DFT results

Formula & Space group & System & Method & Remark & Result & lab value \\
\hline
Nb3Fe3Ni3InGa2 & Imm2 & - & PBEsol & - & excess enthalpy over a mechanical mixture of F$\bar{4}$3m NbFeNiGa and F$\bar{4}$3m NbFeNiIn 6.339 meV per atom; Poisson's ratio (Hill) 0.357; speed of sound (longitudinal, polycrystalline) 5.516 km/s; polycrystalline shear wave velocity 2.597 km/s; elastic-constant Debye temperature T$_{D}$ 366.7 K & - \\
Ba3SrHf2Se8 & C2 & - & MACE-MPA-0 (machine-learned potential) & - & elastic-constant Debye temperature T$_{D}$ 145.8 K & - \\
rhombohedral Ca$_{2}$BiSbO$_{6}$ & No. 148 & under an applied pressure of 2 GPa & HSE06 & - & computed minimum vertical band gap 4.297 eV & - \\
CsLiSnBr4Cl2 & C2 & -3% biaxial strain in the (001) plane & SG4 & - & strain energy 4.653 meV per atom; mean biaxial stress (tension positive) -0.689 GPa & - \\
rhombohedral Al$_{4}$NP$_{3}$ & No. 160 & - & GFN1-xTB (tight binding) & - & atomic volume 19.4 Å^3/atom & - \\
monoclinic Y$_{2}$Si$_{2}$Se$_{7}$ & No. 12 & - & PBEsol & - & frequency of the lowest Γ-point optical mode (negative values denote imaginary frequencies) -121.7 cm⁻¹ & - \\
hexagonal Ta$_{3}$C$_{2}$As & No. 194 & - & r2SCAN & - & density of states N(E) averaged over approximately E$_{F}$ ± 0.4 eV 0.417 states/eV per atom & - \\
orthorhombic cobalt silicide (CoSi) & No. 62 & - & MACE-MPA-0 (machine-learned potential) & without LO-TO splitting & highest Γ-point phonon frequency 377 cm⁻¹ & CoSi (B20 cubic, P213): highest zone-centre phonon 423.4 cm⁻¹ (single crystal, 40 K, inelastic neutron scattering) \\
Sr2MgAlIn2 & Cm & +1.5% uniaxial strain along [010] & r2SCAN+D3(BJ) & - & atomic volume 28.5 Å^3/atom & - \\
tetragonal ordered Si$_{0.5}$Ge$_{0.5}$O$_{2}$ & No. 119 & - & r2SCAN & - & computed minimum vertical band gap 5.148 eV & - \\
trigonal indium arsenide (In$_{3}$As$_{2}$) & No. 164 & - & r2SCAN & - & frequency of the lowest Γ-point optical mode (negative values denote imaginary frequencies) 53.58 cm⁻¹ & - \\
corundum V$_{2}$O$_{3}$ & No. 167 & +2% biaxial strain parallel to (11$\bar{2}$0), zero out-of-plane strain & HSE06 & doubtful: it relaxed to a cell whose proportions differ from the given one's by over 8% & magnetic moment 0.80 Bohr magnetons per atom & - \\